Simulation summary

Calculations on Rb2KCrI6 (P-3m1) with GGA-PBEsol yield an atomic volume of 46.3 Å^3/atom.
With r²SCAN, we obtain for CeRhIn (P-62m) (-0.75% biaxial strain in the (0001) plane) an atomic volume of 21.7 Å^3/atom.
Calculations on TiPdSi2 (P4/mmm) with GGA-PBEsol yield an atomic volume of 13.8 Å^3/atom.
With r²SCAN, we obtain for ZnInGeAs3 (Cm) an atomic volume of 24.5 Å^3/atom.
Calculations on Au4Zn5 (I4/mmm) with r²SCAN yield an atomic volume of 15.6 Å^3/atom.
With PET-OMAD-S+D3(BJ) (machine-learned potential), we obtain for C38H40Cl6N6O2S2 (P-1) (remark: doubtful: the cell isn't fully relaxed) an atomic volume of 10.3 Å^3/atom. In the lab, it shows a volume of 11.05 Å³/atom (173 K, diffraction).
Calculations on ramsdellite-type TiO2 with SevenNet-0 (machine-learned potential) yield an atomic volume of 11.8 Å^3/atom. Measurements on TiO2 (Pnma) find a volume of 11.43 Å³/atom (diffraction).
Calculations on CsAgC2 (P42/mmc) with HSE yield an atomic volume of 31.4 Å^3/atom.
Calculations on Sb3NbO7 (C2221) with GGA-PBEsol yield an atomic volume of 14.0 Å^3/atom.
With r²SCAN, we obtain for V4AlB5 (Amm2) (at 1.5 GPa) an atomic volume of 9.4 Å^3/atom.
With r²SCAN, we obtain for CuInSn2O6 (R3) (-4.5% uniaxial strain along [0001]) an atomic volume of 12.1 Å^3/atom.
With r²SCAN, we obtain for Ba2LiO2F (R-3m) an atomic volume of 21.5 Å^3/atom.
With HSE, we obtain for Ag5Al2 (I4/mmm) an atomic volume of 16.8 Å^3/atom.
With SevenNet-l3i5+D3(BJ) (machine-learned potential), we obtain for C30H18 (C2/c) an atomic volume of 10.3 Å^3/atom. Measurements on it find a volume of 10.65 Å³/atom (296 K, diffraction).
Calculations on In2GaAl2P5 (I-4m2) with GGA-PBEsol yield an atomic volume of 22.2 Å^3/atom.
Calculations on Ag4Au4Al (Cm) with r2SCAN+D3(BJ)-ATM yield an atomic volume of 16.9 Å^3/atom.